Simulation summary

AlN [P63/mmc] | BLYP | volume: 9 Å³/atom; vs experiment: AlN (P63mc): volume = 10.43 Å³/atom (diffraction)
hafnon (HfSiO4), +2.4% uniaxial strain along [100] | DFT (PBE) | volume: 11 Å³/atom; vs experiment: unstrained HfSiO4 (I41/amd): volume = 10.73 Å³/atom (diffraction)
Ni2AgSn [Fm-3m] | DFT (r2SCAN) | volume: 14 Å³/atom
La2Fe2Zn3Bi [Cmcm] | DFT (PBE) | volume: 21 Å³/atom
Cu [Fm-3m] | DFT (PBEsol) | volume: 11 Å³/atom; vs experiment: volume = 11.79 Å³/atom (293 K, diffraction)
Cr3Mn3Ir2 [P-6m2] | r2SCAN+rVV10 | volume: 12 Å³/atom
SrAl4 [I4/mmm], -3% uniaxial strain along [001] | DFT (PBE) | volume: 22 Å³/atom
MgLa2TiO6 [P21/c], +1% uniaxial strain along [100] | MACE-MPA-0+D3(BJ) (machine-learned potential) | volume: 12 Å³/atom; vs experiment: unstrained MgLa2TiO6 (P21/c): volume = 12.10 Å³/atom (diffraction)
LiFeF4 [I41/amd] | SevenNet-0 (machine-learned potential) (remark: not the ground state) | volume: 12 Å³/atom
ZrTi6PtSi8 [Pm] | DFT (r2SCAN) | volume: 15 Å³/atom
HgZnSTe [R3m], at 2 GPa | PET-MAD-S 1.6 (machine-learned potential) | volume: 26 Å³/atom
Au2Pb [Fd-3m] | DFT (LDA) | volume: 21 Å³/atom; vs experiment: volume = 20.75 Å³/atom (diffraction)
LaPt2Si [R-3m] | PW91 | volume: 21 Å³/atom
ThBiSe [P4/nmm] | DFT (r2SCAN) | volume: 28 Å³/atom
wurtzite InP [P63mc] | Vashishta (force field) | volume: 26 Å³/atom; vs experiment: InP (F-43m): volume = 25.41 Å³/atom (diffraction)
NdFe4Al8 [I4/mmm] | DFT (PBE) | volume: 15 Å³/atom